Crystal; Space group; Case; Theory; Volume [A^3/atom]; experiment
BaScGaTe₄; P-42m, #111; -; r2SCAN; 37.3; -
MnFe₂Al₃; P4/mmm, #123; -; SOGGA; 11.8; -
TiIr₇; Fm-3m, #225; (001) in-plane biaxial strain of +2%; HSE06; 14.4; -
GaB2NAs2; P3m1; -; PET-MAD-S 1.6 (machine-learned potential); 13.0; -
LaAgSb; P-6m2, #187; -; PET-MAD-S 1.6 (machine-learned potential); 27.2; -
Sr₃AlO; Pm-3m, #221; -; SevenNet-l3i5 (machine-learned potential); 28.1; -
SnPb5Si2; I-4; -; HSE12s; 34.3; -
PdNi3Si4; Amm2; +1% biaxial strain in the (100) plane; r2SCAN+rVV10; 12.1; -
MgCuZnCdSe₄; I-4, #82; -; r2SCAN+D4; 24.1; -
ordered In₀.₇₅Ga₀.₂₅As; P-4m2, #115; -; HSE06; 27.0; -
AuCuHgSiS₄; I-4, #82; -; r2SCAN+SOC; 20.4; -
LaCuAl₂Ga; I4mm, #107; (001) in-plane biaxial strain of +1.5%; LDA; 18.7; -
LaNi2In2B; P4/mmm; -; HSE06; 17.5; -
SiCl₃; R-3, #148; -; LDA; 23.8; -
Ti5TaIr2; P-4m2; -; TM; 15.7; -
Ba₂AuO₂F; R-3m, #166; -; PBEsol+D3; 21.7; -
CaPtAs₂O₈; C2/m, #12; (001) in-plane biaxial strain of +1%; HSE06; 13.3; -
WC; P2₁/m, #11; -; PET-OMat-S (machine-learned potential); 11.7; WC (P-6m2): volume = 10.32 Å³/atom (diffraction)
InGeSb₂; R-3m, #166; -; PBEsol; 25.5; -
CaInO2Br; C2/m; -; r2SCAN; 19.0; -
HfPtSSe₃; P3m1, #156; -; r2SCAN+D3(BJ); 22.9; -
K₂Ba₂BiSb; P-4m2, #115; -; CHGNet 0.3.0+D3(BJ) (machine-learned potential); 46.2; -
YHfIr₂; P4/mmm, #123; -; SevenNet-l3i5 (machine-learned potential); 19.2; -
MgScHf; P3m1, #156; -; PBEsol+SOC; 22.4; -
YGa₄AlN₆; P3m1, #156; -; r2SCAN+D3(BJ); 12.1; -
BaPdPt2O6; Cmmm; -; optB88-vdW; 13.2; -
NaC; Immm, #71; -; r2SCAN; 17.5; volume = 18.05 Å³/atom (diffraction)
Ru3Al2Si; Cmmm; -; r2SCAN+rVV10; 12.8; -
HfTiBS; R3m, #160; -; MACE-MPA-0 (machine-learned potential); 14.7; -
Ca₂PdCuP₂; P-6m2, #187; -; HSE06; 19.3; -
TaPbSe₂; P-6m2, #187; -; r2SCAN+SOC; 24.7; volume = 23.96 Å³/atom (diffraction)
Li2ZnAsS4; I-42m; -; PET-OMAD-S (machine-learned potential); 20.1; -